Calculated properties

r²SCAN+rVV10 gives scheelite-type sodium lanthanum tungstate (space group #82) (+3% axial strain along [001] at fixed cross-section) a theoretical band gap of 4.43 eV. Experimentally, unstrained NaLaW2O8 (I41/a) has an optical gap of 4.07 eV (powder, UV absorption spectroscopy). PBE gives rutile magnesium fluoride (space group #136) (+3% biaxial strain parallel to (001)) a volume of 11.8 Å³/atom. Measurements on unstrained MgF2 (P42/mnm) find a volume of 10.73 Å³/atom (diffraction). MACE-MPA-0 (machine-learned potential) gives Fe2SeS (space group Pmc21) a volume of 13.7 Å³/atom. PBE predicts that Ba2CuO2Te (space group #123) (uniaxially strained by +1% along [001]) has a density of states within about 0.2 eV of the Fermi level of 0.401 states/eV per atom, an energy relative to the unstrained cell of 0.427 meV/atom and a uniaxial stress, positive in tension of 0.681 GPa.